Simulation summary

[LDA] Hf5TiS6 in P-62m, +2% biaxial strain in the (0001) plane: volume per atom = 16.4 Å³ per atom
[r2SCAN] In2Ni2Te in P-6m2: volume per atom = 20.2 Å³ per atom
[SevenNet-0 (machine-learned potential)] BaMgGe in Pnma: volume per atom = 29.5 Å³ per atom; vs measured: BaMgGe (P4/nmm): volume 28.42 Å³/atom (diffraction)
[BEEF-vdW] Ca3SnSe4 in Pm-3m: volume per atom = 27.7 Å³ per atom
[r2SCAN] Cr3Si-type V3Ge, uniaxial strain ∥ [110]: +2.4%: volume per atom = 13.4 Å³ per atom; vs measured: unstrained V3Ge (Pm-3n): volume 13.69 Å³/atom (diffraction)
[rVV10] Pd3SeS5 in R3: volume per atom = 18.7 Å³ per atom
[r2SCAN] ordered WNbSi1.5Ge0.5 in Pm: volume per atom = 15.7 Å³ per atom
[HSEsol+SOC] Sn2GePb5 in Cmm2: volume per atom = 36.2 Å³ per atom
[r2SCAN] MgLu2SiO6 in I4/m: volume per atom = 9.9 Å³ per atom
[r2SCAN] In2Al4P3Sb3 in P3m1: volume per atom = 26.5 Å³ per atom
[PBEsol] SrHgIn2Ge in I4mm, (110)-plane biaxial strain: -1.6%: volume per atom = 25.6 Å³ per atom
[HSE06] Li2PbGeS3Se in Cm: volume per atom = 21.8 Å³ per atom
[r2SCAN] SrAlInSnO6 in R3: volume per atom = 14.4 Å³ per atom
[HISS] Hf2WIn in P4/mmm: volume per atom = 19.9 Å³ per atom
[LDA] PtIn2 in Fm-3m: volume per atom = 21.2 Å³ per atom; vs measured: volume 21.37 Å³/atom (diffraction)
[rev-vdW-DF2] 2H-WSe2, uniaxial strain ∥ [0001]: -3%: volume per atom = 20.1 Å³ per atom; vs measured: unstrained WSe2 (P63/mmc): volume 20.15 Å³/atom (diffraction)